TiTaVC2 [R3m] was studied in PET-OMat-S (machine-learned potential), where its volume per atom equals 11.8 Å³/atom. Within PET-OMat-S (machine-learned potential), zincblende aluminum arsenide (-2.4% biaxial strain in the (110) plane) is found to have a volume per atom of 22.8 Å³/atom. In experiments on unstrained AlAs (F-43m), the volume is 22.67 Å³/atom (diffraction). Within PBEsol, YIn2Cu3O6 [C2/m] is found to have a volume per atom of 14.2 Å³/atom. CdMgTe2 [P3m1] was studied in r2SCAN, where its theoretical direct band gap equals 1.904 eV. C1 Mo1 Ti1 [R3m, #160] was studied in optB88-vdW, where its theoretical band-gap energy equals 0.00 eV. Within LDA, zincblende gallium phosphide (at 8 GPa) is found to have a theoretical band-gap energy of 1.32 eV. Experimentally, GaP (zincblende, F-43m) at ambient pressure has a band gap of 2.25 eV (300 K). Within PBE, TiWCuNi [F-43m] is found to have a volume per atom of 13.9 Å³/atom. Within MACE-MPA-0 (machine-learned potential), Nb1 Ru1 Ta1 W1 [F4̄3m, #216] is found to have a formation energy from the elements of -0.13 eV/atom. fluorite-type AuGa₂ (+1.5% biaxial strain in the (001) plane) was studied in r2SCAN, where its density of states within about 0.2 eV of the Fermi energy equals 0.298 states/eV per atom, its average Fermi velocity equals 11.50 10⁵ m/s and its average in-plane normal stress (+ tensile, − compressive) equals 1.350 GPa. alpha-boron (-1.6% biaxial strain in the (10-10) plane) was studied in r2SCAN, where its hole conductivity effective mass (directional harmonic mean) equals 0.260 m0. Experimentally, unstrained B (β-rhombohedral, R-3m) has a hole mass of 1.8 m_e. Al3 In1 P4 [P4̄m2, #115] was studied in LDA (remark: doubtful), where its CBM effective mass equals 0.32 m0. Within PBEsol on HSE06 bands+SOC, boron nitride [F4̄3m, #216] is found to have an orientation-averaged electron mobility at 300 K of 1139 cm²/(V s), a longitudinal electron mobility (parallel to stress, 300 K) of 1139 cm²/(V s), an average electron mobility perpendicular to the stress at 300 K of 1139 cm²/(V s), an isotropically averaged hole mobility (T = 300 K) of 346.2 cm²/(V s), a hole mobility parallel to the applied stress at 300 K of 346.2 cm²/(V s) and an average hole mobility perpendicular to the stress at 300 K of 346.2 cm²/(V s). When it is measured, the electron mobility is 200 cm²/(V s) (zincblende, n-type, highest achieved, donor density 6e16 cm-3) and the hole mobility is 500 cm²/(V s) (cubic, 300 K). Within PET-MAD-S 1.6 (machine-learned potential), rocksalt tin arsenide [Fm3̄m, #225] (at 1.5 GPa) (remark: without LO-TO splitting) is found to have a highest Γ-point phonon frequency of 62 1/cm. Al2 In1 N3 [P3̄m1, #164] was studied in PBEsol (remark: doubtful), where its optical anisotropy Δn (n_e − n_o) equals 0.103. rock-salt TiN [Fm-3m] was studied in LDA, where its volume per atom equals 9.1 Å³/atom. Measurements on it find a volume of 9.49 Å³/atom (diffraction). Within HSE06@PBE, Hf3SnO8 [Immm] is found to have a theoretical band-gap energy of 4.56 eV.